Calculations on SnSe (space group Cmc21) with hybrid DFT (HSE06) yield a calculated bandgap energy of 0.96 eV. As measured, SnSe (orthorhombic layered, Pnma) has a band gap of 0.98 eV (80 K, optical absorption).
With DFT (LDA), we obtain for ordered Sn0.5Ge0.5Se0.5Te0.5 (space group P21/m) a calculated bandgap energy of 0.43 eV.
With hybrid DFT (HSE06), we obtain for La3As2S (space group Immm) a calculated bandgap energy of 0.00 eV.
With DD-r2SCANH, we obtain for LiZrPtIn (space group F-43m) a calculated bandgap energy of 1.48 eV.
With DFT (r2SCAN), we obtain for Ta3InC (space group Cmcm) a calculated bandgap energy of 0.00 eV.
Calculations on NbSn2 (space group I4/mmm) with PBEsol+DMFT yield a calculated bandgap energy of 0.00 eV. Experiment gives NbSn2 (Fddd) a band gap of 0 eV (a metal, no gap).
Calculations on Ag2ZnSiO4 (space group I-42m) with MN15-L yield a calculated bandgap energy of 0.91 eV.
Calculations on K2AlInO4 (space group P2/m) with DFT (r2SCAN) yield a calculated bandgap energy of 3.49 eV.